Simulation summary

ScZrCoZn in P4mm, tetragonal by PBEsol+SOC → net magnetization 0.14 μ_B/atom
Ba2HfFeO6 in Fm-3m, cubic by r2SCAN → net magnetization 0.40 μ_B/atom
Pb2CrSbO6 in C2/m, monoclinic by PBEsol → net magnetization 0.30 μ_B/atom
TiV3O6 in R3, rhombohedral by HISS → net magnetization 0.70 μ_B/atom
RbFeSe2 in C2/c, monoclinic, under biaxial strain of -0.8% in the (010) plane by r2SCAN → net magnetization 0.00 μ_B/atom
MnIr in Pmma by r2SCAN → net magnetization 0.00 μ_B/atom
CoPt3 in C2/m, monoclinic, (001)-plane biaxial strain: +3.6%, cell clamped out of plane by r2SCAN → net magnetization 0.81 μ_B/atom [experiment: unstrained Co0.25Pt0.75 (Pm-3m): saturation moment per atom = 0.61 μB]
Fe2RuCd3 in P4/mmm, tetragonal by AM05 → net magnetization 0.96 μ_B/atom
VSnO4 in Cmmm, orthorhombic by AM05 → net magnetization 0.17 μ_B/atom
ZrV2S2Se4 in C2, monoclinic by HSE06 → net magnetization 0.23 μ_B/atom
FeNi2MgN in P4/mmm, tetragonal by HSE06 → net magnetization 0.57 μ_B/atom
Sn2CrMoS8 in P3m1, trigonal by rVV10 (remark: not the ground state) → net magnetization 0.17 μ_B/atom
Fe3NiB2 in Fmm2, orthorhombic by LDA → net magnetization 0.92 μ_B/atom
gamma′-Ni3Al in Pm-3m, +0.8% biaxial strain in the (001) plane by WC → net magnetization 0.10 μ_B/atom [experiment: unstrained Ni3Al (Pm-3m): saturation moment per atom = 0.0563 μB (magnetization measurement)]
Heusler TiCo2Ge, under biaxial strain of +1% in the (110) plane by LDA → net magnetization 0.37 μ_B/atom [experiment: unstrained TiCo2Ge (Fm-3m): saturation moment per atom = 0.4975 μB (polycrystal, 2 K, SQUID-VSM saturation magnetization)]
Nb3Co4Zn in R-3m by r2SCAN → net magnetization 0.63 μ_B/atom